DFT results

| Formula | Symmetry | Case | Theory | Remark | Result | experimental value |
|---|---|---|---|---|---|---|
| Y2ZnAl | P4/mmm | neutral missing Y atom, supercell size: 32 atoms | r2SCAN meta-GGA | - | average DOS within approximately ±0.4 eV of the Fermi level 0.630 states/eV per atom | - |
| Sc3InS6 | R3 | S-site Sb (site 2 of 2), 1 of 24 replaced | r2SCAN meta-GGA | - | substitution energy E_sub 3.4 eV | - |
| BaSrCa2Sb2O | I4mm | (100) surface, 12.0 Å film | r2SCAN meta-GGA | - | E_surf 1.0 J/m² | - |
| ReB2-type RuB2(10-10) surface | - | film 7.5 angstroms in thickness | MGGAC | doubtful | average DOS within approximately ±0.2 eV of the Fermi level 0.260 states/eV per atom | - |
| powellite (CaMoO4) | - | (101) surface, film 9.5 angstroms in thickness | HISS | - | theoretical band gap 6.1 eV | bulk CaMoO4 (I41/a): band gap 4.76 eV (single crystal, optical absorption edge) |
| K2YScTe8 | P422 | - | MS1 | - | formation energy -1.0 eV atom⁻¹ | - |
| CsNdS2 | R-3m | - | MACE-MPA-0 (machine-learned potential) | - | formation energy -1.8 eV atom⁻¹ | - |
| MnP-type WP | Pnma | W-site Ag, 1 of 16 replaced | DFT (PBEsol) | - | substitution energy E_sub 2.2 eV | - |
| V3Ru3Ga2 | R3m | - | PET-OMAD-S (machine-learned potential) | - | stiffness matrix element C44 65.99 GPa; νH 0.346; longitudinal wave speed cL in a polycrystal 5.894 km s⁻¹; polycrystalline shear wave velocity 2.861 km s⁻¹; θD^el 405.0 K | - |
| FeNi2 | P-3m1 | - | r2SCAN meta-GGA | - | average DOS within approximately ±0.4 eV of the Fermi level 0.845 states/eV per atom; spin polarization around the Fermi energy -67.18 %; maximum spin magnetic moment on a single atom 2.917 μB | - |
| Sc4Zr5(101) surface | I4/mmm | film 8.1 angstroms in thickness | DFT-LDA | - | average DOS within approximately ±0.2 eV of the Fermi level 1.474 states/eV per atom | - |
| CuInSn(101) surface | P4_2/mmc | film 7.3 angstroms in thickness | r2SCAN meta-GGA | - | average DOS within approximately ±0.2 eV of the Fermi level 0.369 states/eV per atom | - |
| NiPt2Ag5 | Cmmm | - | EAM (force field) | - | V/N 15 Å^3/atom | - |
| Nb3Ag2(110) surface | I4/mmm | film 7.1 angstroms in thickness | HSE06 hybrid DFT | doubtful: it includes the strain energy of another functional's geometry | E_surf 1.8 J/m² | - |
| Sr5InGe2 | Fmmm | - | HSE06 hybrid DFT | - | average DOS within approximately ±0.4 eV of the Fermi level 0.594 states/eV per atom | - |
| Hf2CSe | R3m | Hf-site Sn (site 1 of 2), 1 of 14 replaced | r2SCAN+SOC | doubtful: it includes the strain energy of another functional's geometry | substitution energy E_sub 5.3 eV | - |
| Mg7In2 | P-31m | - | r2SCAN meta-GGA | - | formation energy 0.0 eV atom⁻¹ | - |
| ZrInTe | I4/mmm | (100) surface, 8.0 Å film | r2SCAN meta-GGA | - | E_surf 1.0 J/m² | - |
| Co2ZnAl3(110) surface | P4/mmm | film 8.1 angstroms in thickness | HSE06 hybrid DFT | doubtful | work function 4.6 eV | - |
| ZnWO4 | P2/c | Lu substituting for W, 1 in 4 | HLE16 | - | M_tot per cell 3.001 μB; maximum spin magnetic moment on a single atom 0.793 μB | - |
| PrAlGe(110) surface | I4_1md | film 4.4 angstroms in thickness | DFT (PBEsol) | - | mean nearest-neighbour distance 2.641 angstrom; distance between the top and bottom atomic planes of the slab 3.115 angstrom; minimum interatomic distance 2.446 angstrom | - |
| CsLiCdTe2(100) surface | I-4m2 | film 9.2 angstroms in thickness | N12-SX | - | theoretical minimum direct energy gap 2.629 eV | - |
| Pd4Ni | I4/mmm | - | r2SCAN meta-GGA | - | theoretical band gap 0.0 eV | - |
| Rb4Zn2PbSn | Amm2 | neutral Pb-on-Zn antisite, 32-atom cell | HSE06 hybrid DFT | - | maximum spin magnetic moment on a single atom 0.185 μB | - |
| PbSnS2 | C2/m | - | PET-OMAD-S (machine-learned potential) | - | V/N 25 Å^3/atom | - |
| NbMo4SSe9 | - | neutral Mo on the Se site (site 2 of 5) in a sheet, supercell size: 30 atoms | r2SCAN meta-GGA | - | average DOS within approximately ±0.4 eV of the Fermi level 0.101 states/eV per atom | - |
| Sr4ZnHg3O8 | R-3m | - | MACE-MPA-0+D3(BJ) (machine-learned potential) | - | Hill-averaged shear modulus GH 14.85 GPa; Young's modulus E in the Hill approximation 41.27 GPa; stiffness matrix element C11 81.69 GPa; stiffness matrix element C12 34.01 GPa; stiffness matrix element C13 46.23 GPa; stiffness matrix element C33 190.5 GPa | - |
| LaCoAs2(101) surface | P4/nmm | film 10.9 angstroms in thickness | r2SCAN meta-GGA | doubtful | E_surf 0.8 J/m² | - |
| YTe2 | - | (100) film, about 11 Å thick | HSE06 hybrid DFT | doubtful | average DOS within approximately ±0.2 eV of the Fermi level 0.297 states/eV per atom | - |
| Cs2SrSn2Se4 | C2/m | - | HSE06 hybrid DFT | - | formation energy -1.2 eV atom⁻¹ | - |
| CoPdNi2 | P4/mmm | - | HSE06 hybrid DFT | doubtful: it includes the strain energy of another functional's geometry | formation energy 0.0 eV atom⁻¹ | - |
| MnSnSe4 | C2/m | 2D sheet, 1L nanosheet | DFT-LDA | - | cleaving energy 0.3 J/m² | - |